{"formula": "FeTe", "sg": "P63/mmc", "xc": "r²SCAN", "remark": "doubtful: the run may have ended in a false, metastable or unconverged electronic or spin state", "density of states N(E) averaged over approximately EF ± 0.4 eV [states/eV per atom]": 0.961, "degree of spin polarisation around EF [%]": -50.30, "frequency of the highest optical mode at Γ in the computed cell [1/cm]": 178.4}
{"formula": "TlCs2Cl3", "sg": "Immm", "case": "(001) biaxial strain, ε = -0.75%", "xc": "PET-OMAD-S+D3(BJ) (machine-learned potential)", "wavenumber of the lowest-lying optical phonon at the Brillouin zone centre (negative if imaginary) [1/cm]": -38.11}
{"formula": "CaRbSbI6", "sg": "P312", "case": "(0001) biaxial strain, ε = +1.5%", "xc": "PET-OMAD-S (machine-learned potential)", "remark": "without LO-TO splitting", "ω_max(Γ) [1/cm]": 178}
{"formula": "InRhNiHf", "sg": "F-43m", "xc": "HSE", "volume [Å^3/atom]": 16.1}
{"formula": "TiTaIn2", "sg": "P4/mmm", "xc": "r2SCAN+rVV10", "density of states N(E) averaged over approximately EF ± 0.2 eV [states/eV per atom]": 0.553}
{"formula": "CaWS4", "sg": "I41/a", "xc": "GGA-PBEsol", "wavenumber of the lowest-lying optical phonon at the Brillouin zone centre (negative if imaginary) [1/cm]": 36.07}
{"formula": "AuAg5", "sg": "Pmmm", "xc": "AM05", "density of states N(E) averaged over approximately EF ± 0.2 eV [states/eV per atom]": 0.257}
{"formula": "Ga3AlPBi2As", "sg": "Pmm2", "xc": "PET-MAD-S 1.6 (machine-learned potential)", "S-wave velocity of the polycrystalline material [km/s]": 2.306, "Debye temperature from elastic constants [K]": 255.9}
{"formula": "Sn5Ge3Si2", "sg": "R3m", "xc": "SevenNet-0 (machine-learned potential)", "C44 [GPa]": 13.41, "ν_VRH": 0.373, "empirically estimated Vickers hardness [GPa]": 1.940, "isotropic aggregate VP [km/s]": 3.564, "S-wave velocity of the polycrystalline material [km/s]": 1.606, "Debye temperature from elastic constants [K]": 175.7}
{"formula": "Zn2AlBa", "sg": "Fm-3m", "xc": "MACE-MPA-0 (machine-learned potential)", "remark": "without LO-TO splitting", "ω_max(Γ) [1/cm]": 144}
{"formula": "wurtzite ZnO", "case": "(11-20) biaxial strain, ε = +1.6%", "xc": "Tersoff (force field)", "ΔE vs. the undeformed cell [meV per atom]": 4.795, "mean in-plane normal stress in the tension-positive convention [GPa]": 4.216}
{"formula": "Pd3V", "sg": "Fmmm", "xc": "HSE", "remark": "doubtful", "volume [Å^3/atom]": 15.0, "experimental value": "Pd3V (I4/mmm): volume 14.34 Å³/atom (diffraction)"}